crystal & symmetry & case & functional & theoretical minimum direct band gap [eV] & experiment \\
\hline
Mo2S3Se & Imm2 & +3% biaxial strain in the (001) plane & TPSS & 1.150 & - \\
Al2SeS & P-6m2 & - & GW (G0W0@PBE) & 3.440 & - \\
monoclinic GaInO3 & Cm & [010] axis strained uniaxially by -1% & DFT-PBEsol & 1.267 & unstrained GaInO3 (β-Ga2O3 type, C2/m): band gap = 3.3 eV (approximate) \\
monoclinic Zn2NaBO3F2 & C2 & at a pressure of 5 GPa & HSE06@PBE & 6.037 & - \\
orthorhombic HfLaNO2 & I212121 & - & DFT-PBEsol & 2.596 & HfLaNO2 (Pnma): band gap = 3.35 eV \\
monoclinic Al2O3 & C2/m & at a pressure of 7.5 GPa & HSE06@PBE & 7.171 & Al2O3 (α, R-3c) at ambient pressure: band gap = 8.7 eV (single crystal) \\
trigonal Al3As2Sb & P3m1 & biaxially strained by +1.5% in the (10-10) plane, cell otherwise fixed & r²SCAN+rVV10 & 0.954 & - \\
cubic AlIn3P4 & P-43m & (001)-plane biaxial strain: -2.4% & PBE0@PBE & 2.616 & AlIn3P4 (alloy, P63mc): band gap = 2.05 eV (nanostructure, 300 K, cathodoluminescence) \\
HfSTe & - & freestanding sheet, isotropic in-plane strain of +0.5% & hybrid DFT (HSE06) & 1.079 & - \\
tetragonal InScN2 & P4/mmm & - & GW (G0W0@PBE) & 1.229 & - \\
trigonal HfGeSi2O8 & P3m1 & at a pressure of 4.5 GPa & HSE06@PBE & 6.132 & - \\
wurtzite CdS & - & - & PBE0 & 2.732 & band gap = 2.42 eV (bulk) \\
orthorhombic GaZn2AgS4 & Pmn21 & - & DFT-PBE & 1.625 & - \\
LuGaAl2O6 & R3 & - & DFT-PBE & 3.893 & - \\
CdSn2O3 & C2/m & - & HSEsol & 2.426 & - \\
monoclinic Ga3Al3Sb3Bi2As & Cm & at a pressure of 6 GPa & hybrid DFT (HSE06) & 1.351 & - \\
BaPb2C2O6F2 & R-3m & - & DFT (LDA) & 3.999 & - \\
monoclinic AlGaN2 & Pm & (100)-plane biaxial strain: +1.5% & HSE06@PBE & 3.193 & - \\
tetragonal TiO2 & P42/mnm & same cell size and shape as SnO2 & HSE03 & 2.657 & unstrained TiO2 (rutile, P42/mnm): smallest direct gap = 3.2 eV \\
tetragonal Al2YLaO6 & I-42m & [100] axis strained uniaxially by +1.6% & DFT-PBE & 3.717 & - \\
hexagonal GaP & - & - & GW (G0W0@PBE) & 1.863 & GaP (P63mc): band gap = 2.19 eV (nanostructure, film, 10 K, photoluminescence excitation) \\
SnSi5 & P3m1 & - & rSCAN & 0.653 & - \\
B2 KBr & - & at a pressure of 2 GPa & GW (G0W0@PBE) & 7.160 & KBr (Fm-3m) at ambient pressure: band gap = 7.6 eV \\
orthorhombic NbTaCu2S6 & Pmc21 & - & hybrid DFT (HSE06) & 1.088 & - \\
monoclinic YGaIn2N4 & Pm & [001] axis strained uniaxially by +1% & HSE06@PBE & 1.611 & - \\
tetragonal Ga4P2AsSb & I-4 & (110)-plane biaxial strain: -0.8% & DFT-PBEsol & 0.692 & - \\
orthorhombic Ti2N2O & Cmc21 & +3.6% shear deformation between [100] and [001] & GW (G0W0@PBE) & 3.479 & - \\
orthorhombic Ti3ZrO8 & C222 & - & GW (G0W0@PBE) & 3.685 & - \\
monoclinic AlGa3N4 & Cm & biaxially strained by +3% in the (001) plane, cell otherwise fixed & PBE0@PBE & 3.405 & AlGa3N4 (alloy, P63mc): band gap = 3.95 eV (film, 106 nm, 300 K, spectroscopic ellipsometry) \\
Cd2SeS & Pmn21 & - & DFT-PBEsol & 0.526 & - \\
rhombohedral GaInSe2 & R3m & biaxially strained by -2.4% in the (0001) plane, cell otherwise fixed & PBEsol+D3(BJ) & 0.835 & - \\
orthorhombic Hf2SrBaO6 & Cmmm & [100] axis strained uniaxially by -1.5% & DFT-PBEsol & 3.836 & - \\